Within PET-MAD-S 1.6 (machine-learned potential), CuIr2Ta (space group I4/mmm) ((001) in-plane biaxial strain of -0.8%) is found to have a minimum optical phonon frequency ω_min at the Γ point (imaginary modes negative) of 127.0 cm-1.

Within PBEsol, NiCuBa2O4 (space group C2/m) ((001) in-plane biaxial strain of -3%) is found to have a minimum optical phonon frequency ω_min at the Γ point (imaginary modes negative) of 31.06 cm-1.

Within PBEsol, Cd3MgS2Se2 (space group R3m) (using the MgPb3S2Se2 cell parameters) is found to have a minimum optical phonon frequency ω_min at the Γ point (imaginary modes negative) of -60.47 cm-1.

HfSc2Te4 (space group Cmmm) was studied in rev-vdW-DF2, where its minimum optical phonon frequency ω_min at the Γ point (imaginary modes negative) equals 41.87 cm-1.

Within PET-OMat-S (machine-learned potential), Mn2CoGe (space group F-43m) (-2% biaxial strain in the (001) plane) is found to have a minimum optical phonon frequency ω_min at the Γ point (imaginary modes negative) of 208.9 cm-1.

Zn4S2SeTe (space group P3m1) was studied in PBEsol, where its minimum optical phonon frequency ω_min at the Γ point (imaginary modes negative) equals 37.12 cm-1, its lattice thermal conductivity at 300 K, averaged over x, y and z equals 9.349 W m⁻¹ K⁻¹, its κ_L perpendicular to c at 300 K equals 10.34 W m⁻¹ K⁻¹, its κ_L,c(300 K) equals 7.362 W m⁻¹ K⁻¹ and its directionally averaged lattice thermal conductivity at 300 K without isotope scattering equals 9.741 W m⁻¹ K⁻¹.

CuHg2AlS4 (space group I-4) was studied in PBEsol, where its minimum optical phonon frequency ω_min at the Γ point (imaginary modes negative) equals 37.05 cm-1.

Within PET-OMat-S (machine-learned potential), InAuHf (space group F-43m) is found to have a minimum optical phonon frequency ω_min at the Γ point (imaginary modes negative) of 133.0 cm-1.

Within r2SCAN, InCu4Mg (space group F-43m) is found to have a minimum optical phonon frequency ω_min at the Γ point (imaginary modes negative) of 96.72 cm-1.

Within HSE06, AlAgS2 (space group P3m1) ((10-10) in-plane biaxial strain of -0.5%) is found to have a minimum optical phonon frequency ω_min at the Γ point (imaginary modes negative) of 34.76 cm-1.

PdAl2 (space group P-62m) was studied in HSE06, where its minimum optical phonon frequency ω_min at the Γ point (imaginary modes negative) equals 18.63 cm-1.

Pd7In (space group I4/mmm) was studied in GFN1-xTB (tight binding), where its minimum optical phonon frequency ω_min at the Γ point (imaginary modes negative) equals 74.71 cm-1.

CuGa3As2Se2 (space group P-4m2) was studied in HSE06, where its minimum optical phonon frequency ω_min at the Γ point (imaginary modes negative) equals 58.98 cm-1.

Within HSE06, antifluorite Ca2Ge is found to have a minimum optical phonon frequency ω_min at the Γ point (imaginary modes negative) of 162.3 cm-1.

Within PBEsol, FeV5 (space group Cmmm) is found to have a minimum optical phonon frequency ω_min at the Γ point (imaginary modes negative) of 156.7 cm-1.

Within vdW-DF3-opt1, B19 RhMo is found to have a minimum optical phonon frequency ω_min at the Γ point (imaginary modes negative) of 75.83 cm-1.

Within PBEsol, HfPt8 (space group I4/mmm) is found to have a minimum optical phonon frequency ω_min at the Γ point (imaginary modes negative) of 94.29 cm-1.

Within PBEsol, AlIn4As3Sb2 (space group R3m) (+1.5% (0001) biaxial strain, out-of-plane dimension fixed) is found to have a minimum optical phonon frequency ω_min at the Γ point (imaginary modes negative) of 27.48 cm-1.

Within PET-OMat-S (machine-learned potential), RuWSiGe3 (space group Amm2) is found to have a minimum optical phonon frequency ω_min at the Γ point (imaginary modes negative) of -71.99 cm-1.

Ca2SrO3 (space group P-3m1) (P = 4 GPa) was studied in PBEsol, where its minimum optical phonon frequency ω_min at the Γ point (imaginary modes negative) equals 126.7 cm-1, its lattice thermal conductivity at 300 K, averaged over x, y and z equals 11.55 W m⁻¹ K⁻¹, its κ_L perpendicular to c at 300 K equals 12.37 W m⁻¹ K⁻¹, its κ_L,c(300 K) equals 9.910 W m⁻¹ K⁻¹ and its directionally averaged lattice thermal conductivity at 300 K without isotope scattering equals 11.70 W m⁻¹ K⁻¹.

Within r2SCAN+D3(BJ)-ATM, SrHgO2 (space group P63/mmc) (on the lattice of CaHgO2) is found to have a minimum optical phonon frequency ω_min at the Γ point (imaginary modes negative) of -52.87 cm-1, a ⟨ε_∞⟩ of 3.946, a polarization-averaged long-wavelength refractive index of 1.986 and a birefringence n_∥ − n_⊥ relative to the optic axis of 0.235.

GaAsO4 (space group Cmmm) was studied in r2SCAN, where its minimum optical phonon frequency ω_min at the Γ point (imaginary modes negative) equals 143.5 cm-1, its ⟨ε_∞⟩ equals 4.157 and its polarization-averaged long-wavelength refractive index equals 2.039.

Within HISS, GaZnY (space group P6_3mc) (P = 4 GPa) is found to have a minimum optical phonon frequency ω_min at the Γ point (imaginary modes negative) of 124.1 cm-1.

Ti3Au (space group P4/mmm) (+1% biaxial strain in the (001) plane) was studied in r2SCAN, where its minimum optical phonon frequency ω_min at the Γ point (imaginary modes negative) equals 101.7 cm-1.

Ir3PtAl4 (space group P4/mmm) was studied in PET-OMAD-S (machine-learned potential), where its minimum optical phonon frequency ω_min at the Γ point (imaginary modes negative) equals 56.18 cm-1.

wolframite-type MoMgO4 (space group P2/c) (P = 2 GPa) was studied in PBEsol, where its minimum optical phonon frequency ω_min at the Γ point (imaginary modes negative) equals 115.2 cm-1, its ⟨ε_∞⟩ equals 4.895 and its polarization-averaged long-wavelength refractive index equals 2.212. As measured, MoMgO4 (C2/m) at ambient pressure has a refractive index of 1.82 (powder, at 589 nm, least principal value, grain immersion in white light).

Within r2SCAN+D3(BJ), AgZnCl3 (space group Cmc21) is found to have a minimum optical phonon frequency ω_min at the Γ point (imaginary modes negative) of 17.24 cm-1, a ⟨ε_∞⟩ of 3.297 and a polarization-averaged long-wavelength refractive index of 1.816.

Al2Co3W (space group P4/mmm) ((001) in-plane biaxial strain of -1.5%) was studied in PET-OMat-S (machine-learned potential), where its minimum optical phonon frequency ω_min at the Γ point (imaginary modes negative) equals 123.7 cm-1.

Within r2SCAN, Mn4ZnSSeTe3 (space group Cm) (remark: not the ground state) is found to have a minimum optical phonon frequency ω_min at the Γ point (imaginary modes negative) of 42.25 cm-1.

Within PBEsol, Ba6Bi3IBr2 (space group C2/m) (on the lattice of Sr6Bi3IBr2) is found to have a minimum optical phonon frequency ω_min at the Γ point (imaginary modes negative) of 41.18 cm-1.

Within PBEsol, Pb2GaAlZn4Ba2 (space group Amm2) is found to have a minimum optical phonon frequency ω_min at the Γ point (imaginary modes negative) of 15.17 cm-1.

Within r2SCAN, Mg2Rh3In (space group Cmmm) is found to have a minimum optical phonon frequency ω_min at the Γ point (imaginary modes negative) of 84.91 cm-1.